Calculated properties

## Ir2Zn3 in P-3m1
DFT (PBEsol) results
elastic modulus C44: 33.64 GPa
Voigt-Reuss-Hill Poisson ratio ν_VRH: 0.351
longitudinal wave velocity of the polycrystalline aggregate: 4.307 km/s
polycrystalline transverse sound velocity: 2.064 km/s
elastic Debye temperature θD: 277.5 K

## Pb2MgSnTe4 in R-3m
MACE-MPA-0 (machine-learned potential) results
elastic modulus C44: 29.44 GPa
Voigt-Reuss-Hill Poisson ratio ν_VRH: 0.279
longitudinal wave velocity of the polycrystalline aggregate: 3.135 km/s
polycrystalline transverse sound velocity: 1.735 km/s
elastic Debye temperature θD: 180.1 K

## In2Al2PAs3 in P-4m2
PET-OMAD-S (machine-learned potential) results
elastic modulus C44: 40.28 GPa
Voigt-Reuss-Hill Poisson ratio ν_VRH: 0.290
HV (empirical estimate): 4.596 GPa
longitudinal wave velocity of the polycrystalline aggregate: 4.774 km/s
polycrystalline transverse sound velocity: 2.595 km/s
elastic Debye temperature θD: 295.7 K

## CsKHgSe2 in I-4m2
DFT (PBEsol) results
elastic modulus C44: 1.48 GPa
Voigt-Reuss-Hill Poisson ratio ν_VRH: 0.373

## LiYAg2P2 in P-3m1
DFT (PBEsol) results
elastic modulus C44: 33.69 GPa
Voigt-Reuss-Hill Poisson ratio ν_VRH: 0.317
longitudinal wave velocity of the polycrystalline aggregate: 4.792 km/s
polycrystalline transverse sound velocity: 2.482 km/s
elastic Debye temperature θD: 322.3 K

## Mn2FeMoO6 in R3
r2SCAN meta-GGA results
remark: doubtful
elastic modulus C44: 65.82 GPa
maximum spin magnetic moment on a single atom: 4.022 μ_B
Voigt-Reuss-Hill Poisson ratio ν_VRH: 0.363
longitudinal wave velocity of the polycrystalline aggregate: 6.900 km/s
polycrystalline transverse sound velocity: 3.204 km/s
elastic Debye temperature θD: 491.4 K
measured: ordered moment = 4 μB (for Mn, 10 K, powder neutron diffraction)

## MgTi2B6 in P6/mmm
PET-MAD-S 1.6 (machine-learned potential) results
elastic modulus C44: 183.0 GPa
Voigt-Reuss-Hill Poisson ratio ν_VRH: 0.082
longitudinal wave velocity of the polycrystalline aggregate: 10.42 km/s
polycrystalline transverse sound velocity: 7.034 km/s
elastic Debye temperature θD: 1112 K

## Ga2Al2AsSb3 in R3m
DFT (PBEsol) results
elastic modulus C44: 27.67 GPa
Voigt-Reuss-Hill Poisson ratio ν_VRH: 0.266
HV (empirical estimate): 4.623 GPa
longitudinal wave velocity of the polycrystalline aggregate: 4.471 km/s
polycrystalline transverse sound velocity: 2.526 km/s
elastic Debye temperature θD: 277.4 K